Within DFT-r2SCAN, SrZnOS (space group P212121) is found to have a volume of 18.9 Å3/atom.
Within DFT-r2SCAN, CdRu2O6 (space group P-31m) is found to have a volume of 12.1 Å3/atom.
Ni2RhBi4 (space group C2/m) was studied in DFT-r2SCAN, where its volume equals 22.2 Å3/atom.
Sr3Ag3In (space group C2/m) was studied in DFT-r2SCAN, where its volume equals 30.3 Å3/atom.
Ba3As2S7 (space group C2/c) was studied in r2SCAN+rVV10, where its volume equals 28.4 Å3/atom.
Within r2SCAN+rVV10, ordered Ba0.2Ca0.8Te (space group C2/m) is found to have a volume of 34.1 Å3/atom.
Within r2SCAN+rVV10, BOS (space group Pm) is found to have a volume of 13.9 Å3/atom.
Fr2NaAmCl6 (space group Fm-3m) was studied in r2SCAN+rVV10, where its volume equals 31.6 Å3/atom.
Measurements on C4H13Na5O16P2 (C2/c) find a volume of 10.11 Å³/atom (diffraction). C4H13Na5O16P2 (space group C2/c) was studied in r2SCAN+rVV10, where its volume equals 9.8 Å3/atom.
DyRu4B4 (space group I41/acd) was studied in DFT-r2SCAN, where its volume equals 11.5 Å3/atom.
Within r2SCAN+U+rVV10, NaTlFeCl5 (space group C2/c) is found to have a volume of 28.6 Å3/atom.
Within DFT-r2SCAN, La2NiRh3Ge4 (space group P-4m2) is found to have a volume of 18.4 Å3/atom.
Within DFT-r2SCAN, YCuSnSeS2 (space group Cmcm) is found to have a volume of 22.4 Å3/atom.
Mg2Ni3In2 (space group R-3m) was studied in DFT-r2SCAN, where its volume equals 16.0 Å3/atom.
PdAg12Au3 (space group P4/mmm) was studied in DFT-r2SCAN, where its volume equals 17.1 Å3/atom.
Within r2SCAN+rVV10, Tl3NpTe4 (space group Cmmm) is found to have a volume of 34.3 Å3/atom.
Within DFT-r2SCAN, CoCuGe (space group P4/nmm) is found to have a volume of 12.8 Å3/atom.
CsBaMg2F7 (space group P4/mmm) was studied in DFT-r2SCAN, where its volume equals 15.9 Å3/atom.
Li4PdNp3S8 (space group C2/m) was studied in DFT-r2SCAN, where its volume equals 20.5 Å3/atom.
Sr4BiAt5 (space group C2/m) was studied in r2SCAN+rVV10, where its volume equals 46.0 Å3/atom.
Within r2SCAN+rVV10, RbKCdI4 (space group P21/m) is found to have a volume of 43.3 Å3/atom.
FePd3 (space group I4/mmm) was studied in DFT-r2SCAN, where its volume equals 14.4 Å3/atom.
Within DFT-r2SCAN, MoPt9Zn2 (space group P4/mmm) is found to have a volume of 14.9 Å3/atom.
Within r2SCAN+rVV10, KTl2NdBr6 (space group R3) is found to have a volume of 37.7 Å3/atom.